Simulation summary

At the r2SCAN level, Sr₃Ni₂O₆ (I4/mmm) shows an atomic volume of 13.1 Å³/atom.

According to r2SCAN, Tb₄Mg₃Co₂ (P2/m) has an atomic volume of 24.1 Å³/atom.

According to r2SCAN, B2 TiZn (Pm-3m) has an atomic volume of 15.2 Å³/atom.

According to r²SCANh, strontium nickel tungstate (I4/m) has an atomic volume of 12.2 Å³/atom. Experiment gives Sr2NiWO6 (I4/m) a volume of 12.22 Å³/atom (diffraction).

At the r²SCAN+U level, Mg₂Mn₃O₈ (P6₃mc) shows an atomic volume of 10.2 Å³/atom.

At the r²SCAN+rVV10 level, Ir3Te8 (R-3) shows an atomic volume of 24.5 Å³/atom.

According to r²SCAN+rVV10, AgBi (P63/mmc) has an atomic volume of 25.1 Å³/atom.

According to r2SCAN, Y₂Rh₃Al₉ (Cmcm) has an atomic volume of 16.6 Å³/atom.

According to r²SCAN+rVV10, Sn5Te6 (R-3m) has an atomic volume of 31.8 Å³/atom.

At the r2SCAN level, Sc3Pb (I4/mmm) shows an atomic volume of 23.6 Å³/atom.

At the r2SCAN level, CaRu₃O₁₂ (Cc) shows an atomic volume of 18.7 Å³/atom.

According to r²SCAN+rVV10, NiAs-type TiAs (P63/mmc) has an atomic volume of 17.5 Å³/atom.

At the r2SCAN level, LuNi₅ (P6/mmm) shows an atomic volume of 12.9 Å³/atom. When it is measured, the volume is 13.39 Å³/atom (diffraction).

According to r2SCAN, NbNiAl (Amm2) has an atomic volume of 14.1 Å³/atom.

At the r2SCAN level, LiC3O3N3H3Cl (R3m) shows an atomic volume of 11.7 Å³/atom. When LiC3O3N3H3Cl (R3m) is measured, the volume is 11.57 Å³/atom (298 K, diffraction).

At the r2SCAN level, YCoGa₃Ge (I4/mmm) shows an atomic volume of 16.9 Å³/atom.

At the r2SCAN level, Th₂Tc₂C₃ (C2/m) shows an atomic volume of 15.4 Å³/atom.

At the r²SCAN+rVV10 level, Pt₅Te₄ (P2₁/c) shows an atomic volume of 21.6 Å³/atom.

At the r2SCAN level, SrAlH₅ (Pbcm) shows an atomic volume of 10.4 Å³/atom. As measured, SrAlH5 (Pbcm) has a volume of 10.49 Å³/atom (diffraction).

According to HSE06, chalcopyrite NaPN₂ (I4̄2d) has an atomic volume of 10.7 Å³/atom. In experiments on it, the volume is 10.78 Å³/atom (diffraction).

According to r2SCAN, Ta₅Ga₂C₃ (R3̄m) has an atomic volume of 13.5 Å³/atom.

At the r2SCAN level, Ag2CuPS4 (I-4) shows an atomic volume of 19.9 Å³/atom.

At the r²SCAN+U level, Tl2NiMn2O6 (R-3) shows an atomic volume of 16.2 Å³/atom.

According to r2SCAN, SrLaMnSbO₆ (Pc) has an atomic volume of 13.2 Å³/atom.